Simulation summary

With r2SCAN, we obtain for ordered MnGe0.5Si0.5 (space group No. 4) a magnetic moment of 1.1 Bohr magnetons per atom. Experimentally, MnGe0.5Si0.5 (alloy, B20 cubic chiral, P213) has a saturation moment per atom of 0.5 μB (high-field magnetization).
Calculations on AgYS2 (space group No. 156) with r2SCAN yield a magnetic moment of 0.0 Bohr magnetons per atom.
With r2SCAN+rVV10, we obtain for Ca2LiSbO (space group No. 123) a magnetic moment of 0.0 Bohr magnetons per atom.
Calculations on Co2MnScSi2 (space group No. 11) with r2SCAN yield a magnetic moment of 0.0 Bohr magnetons per atom.
Calculations on Na2In2Bi2Sb5As (space group P21/m) with r2SCAN yield a magnetic moment of 0.0 Bohr magnetons per atom.
With r2SCAN, we obtain for WCrNi2O8 (space group No. 3) a magnetic moment of 0.0 Bohr magnetons per atom.
With r2SCAN+rVV10, we obtain for SiClF3 (space group No. 160) a magnetic moment of 0.0 Bohr magnetons per atom.
Calculations on TiSc2N3 (space group No. 71) with r2SCAN yield a magnetic moment of 0.0 Bohr magnetons per atom.
Calculations on LiGaGe2Si5As2 (space group P1) with r2SCAN+rVV10 yield a magnetic moment of 0.0 Bohr magnetons per atom.
Calculations on NiZnAl2 (space group Fm-3m) with r2SCAN yield a magnetic moment of 0.0 Bohr magnetons per atom.
With r2SCAN, we obtain for Ti5N4 (space group I4/m) (remark: the magnetic order is undecided) a magnetic moment of 0.0 Bohr magnetons per atom.
Calculations on SnHf3O8 (space group No. 215) with PBEsol yield a magnetic moment of 0.0 Bohr magnetons per atom.
Calculations on 1T-MoS2 (space group P-3m1) with r2SCAN+rVV10 yield a magnetic moment of 0.0 Bohr magnetons per atom.
With r2SCAN, we obtain for Tc8ZrSc3 (space group No. 156) a magnetic moment of 0.0 Bohr magnetons per atom.
Calculations on TcCuO4 (space group No. 152) with r2SCANh yield a magnetic moment of 0.0 Bohr magnetons per atom.
With r2SCAN+rVV10, we obtain for MoO3 (space group No. 26) a magnetic moment of 0.0 Bohr magnetons per atom.
Calculations on Ti12Bi10O39 (space group No. 143) with r2SCANh yield a magnetic moment of 0.0 Bohr magnetons per atom.
With r2SCAN, we obtain for Ga2TmTe3 (space group No. 71) (remark: 4f moments left out) a magnetic moment of 0.0 Bohr magnetons per atom.
With r2SCAN+rVV10, we obtain for CaGe3Te4 (space group No. 160) a magnetic moment of 0.0 Bohr magnetons per atom.
With r2SCAN, we obtain for SiP (space group No. 10) a magnetic moment of 0.0 Bohr magnetons per atom.
With r2SCAN, we obtain for Ga2CuAgSe4 (space group No. 82) a magnetic moment of 0.0 Bohr magnetons per atom.
With r2SCAN, we obtain for Os4NiRe5 (space group No. 51) a magnetic moment of 0.0 Bohr magnetons per atom.
With r2SCAN+rVV10, we obtain for MnBi4S7 (space group No. 164) a magnetic moment of 0.0 Bohr magnetons per atom.
With r2SCAN, we obtain for ScAl3N3 (space group P3m1) a magnetic moment of 0.0 Bohr magnetons per atom.
Calculations on POBr (space group No. 19) with r2SCAN+rVV10 yield a magnetic moment of 0.0 Bohr magnetons per atom.
With r2SCAN+rVV10, we obtain for HgIn4S6 (space group C2/m) a magnetic moment of 0.0 Bohr magnetons per atom.
Calculations on MoInO3 (space group No. 148) with r2SCAN+U yield a magnetic moment of 0.0 Bohr magnetons per atom.
Calculations on Ga2CuO4 (space group No. 141) with r2SCAN+U yield a magnetic moment of 0.0 Bohr magnetons per atom.
With r2SCAN, we obtain for Nb4Ba3O12 (space group No. 229) a magnetic moment of 0.0 Bohr magnetons per atom.
With r2SCAN, we obtain for NdB2C2 (space group No. 127) (remark: 4f moments left out) a magnetic moment of 0.0 Bohr magnetons per atom.
With r2SCAN, we obtain for HgSe2 (space group No. 152) a magnetic moment of 0.0 Bohr magnetons per atom.
With r2SCAN+D4, we obtain for Ge3Si2As (space group R-3m) a magnetic moment of 0.0 Bohr magnetons per atom.